Simulation summary

Crystal & Space group & System & Theory & Calculated lowest direct bandgap [eV] & expt. \\
\hline
Sb2SnSe5 & P1 & -1.6% biaxial strain in the (001) plane & GW (G0W0 from HSE06) & 2.615 & - \\
K2Na2SeTe & P4mm & - & AM05 & 1.950 & - \\
lithium platinate (Li2PtO3) & C2/m & +1.5% [100] uniaxial strain & LAK & 2.554 & unstrained Li2PtO3 (C2/m): band gap 2.3 eV (UV-visible reflectance) \\
NaHS & Cmcm & - & hybrid DFT (HSE06) & 4.210 & - \\
SnSc4S7 & P-3m1 & - & hybrid DFT (HSE06) & 2.299 & - \\
Al3PAs2 & I-4m2 & - & PBEsol0 & 3.184 & - \\
ScHBrI & P6_3mc & at the lattice parameters of YHBrI & r²SCAN+D3(BJ) & 2.552 & - \\
ordered Mg0.625Cd0.125Zn0.25O & P4/mmm & - & DFT (r2SCAN) & 3.271 & - \\